Computed values

| compound | space group | case | theory | remark | result | experiment |
|---|---|---|---|---|---|---|
| TiHfSr3O7 | I4mm, No. 107 | uniaxial strain ∥ [001]: +0.75% | PBEsol | - | mean transverse strain -0.160 % | - |
| Ca3Cr2O7 | Cmc21 | - | r2SCAN | - | net moment 0.00 μB/atom | - |
| Pt3TiSSe7 | P3m1, No. 156 | -2.4% (11-20) biaxial strain | PBE+D3(BJ) | - | volume 19.4 Å³/atom | - |
| AgSrSCl | P4/nmm, No. 129 | - | PBEsol | - | volume 22.0 Å³/atom | - |
| CdHg2SeTe2 | I-4m2, No. 119 | - | PBE | - | density 6.764 g/cm³; mean distance to the nearest neighbour 2.804 Å; lattice constant a 4.626 Å; lattice constant c 19.45 Å; mean distance from the Cd site to its 4 nearest neighbours 2.859 Å | - |
| RuMoSi | P-62m, No. 189 | - | PBEsol | - | energy of formation -0.38 eV/atom | - |
| Zr2PbBaO6 | P4/mmm, No. 123 | - | GLLB-SC | - | mean electron mass 0.81 m_e | - |
| ordered TaW1.5Mo0.5N3 | Amm2, No. 38 | - | PBE | - | volume 10.5 Å³/atom | - |
| In2NP | P-4m2, No. 115 | - | LDA | - | elastic constant C44 48.27 GPa; Poisson's ratio (Hill average) 0.331; Vickers hardness (empirical estimate) 5.654 GPa; longitudinal speed of sound in a polycrystal 5.049 km/s; transverse speed of sound in a polycrystal 2.536 km/s; elastic Debye temperature 314.2 K | - |
| η2-CuAl | - | uniaxial strain ∥ [001]: +2.4% | LDA | - | density of states within about 0.2 eV of the Fermi level 0.202 states/eV per atom; energy relative to the unstrained cell 3.915 meV/atom; uniaxial stress, positive in tension 3.981 GPa | - |
| AuCu3-type Bi3La | - | - | PBEsol | - | density of states within about 0.2 eV of the Fermi level 0.562 states/eV per atom | - |
| B3 aluminum antimonide | - | 1.5 GPa | r2SCAN | - | computed smallest direct gap 2.289 eV | AlSb (F-43m) at ambient pressure: smallest direct gap = 2.3 eV (300 K) |
| Bi2SeTe2 | - | 2D form | HSE06 | - | computed band gap 1.34 eV | - |
| Zr2Hf2CN3 | Imm2, No. 44 | -2% (010) biaxial strain | PBEsol | - | volume 11.4 Å³/atom | - |
| cubic LaAlO3 | Pm-3m | -1.6% uniaxial strain along [111] | PBE | - | volume 11.0 Å³/atom | unstrained LaAlO3 (Pm-3m): volume = 11.11 Å³/atom (diffraction) |
| MoZrS4 | P-6m2, No. 187 | -2.4% (0001) biaxial strain | GFN1-xTB (tight binding) | doubtful: it relaxed to a cell whose proportions differ from the given one's by over 8%; without LO-TO splitting | top optical phonon 383 cm-1 | - |
| ordered NbWS0.5Se3.5 | Pm, No. 6 | +2% biaxial strain parallel to (001), zero out-of-plane strain | PBE+D3(BJ) | - | density of states within about 0.4 eV of the Fermi level 0.447 states/eV per atom; energy relative to the unstrained cell 9.801 meV/atom; mean in-plane stress, positive in tension 3.925 GPa | - |
| NbW3S5Se3 | P3m1, No. 156 | - | r2SCAN+D3(BJ) | - | energy of formation -0.90 eV/atom | - |
| YSc4N5 | I4/mmm, No. 139 | uniaxial strain ∥ [001]: -0.5% | PBEsol | - | mean transverse strain 0.101 % | - |
| Ru2MoNb | P4/mmm, No. 123 | +1.5% (100) biaxial strain | PBEsol | doubtful | energy relative to the unstrained cell 9.555 meV/atom | - |
| ordered Sr0.5Ca0.5Hf0.5Ti0.5O3 | F-43m, No. 216 | in the unit cell of SrCaHfZrO6 | r2SCAN | - | mean electron mass 0.76 m_e | - |
| ordered PbTe0.5S0.5 | Fmmm, No. 69 | 4 GPa | PBEsol | - | lattice constant a 7.494 Å; lattice constant b 10.80 Å; lattice constant c 10.11 Å; density 9.322 g/cm³; mean distance to the nearest neighbour 3.011 Å; mean distance from the Pb site to its first shell of neighbours 3.338 Å | - |
| VTa3Se10 | Cm, No. 8 | +2% biaxial strain parallel to (001), zero out-of-plane strain | PBEsol | - | density of states within about 0.4 eV of the Fermi level 0.511 states/eV per atom; energy relative to the unstrained cell 5.653 meV/atom; mean in-plane stress, positive in tension 1.611 GPa | - |
| cesium silver iron chloride | P4/mmm, No. 123 | - | SevenNet-0 (machine-learned potential) | - | elastic constant C44 8.95 GPa | - |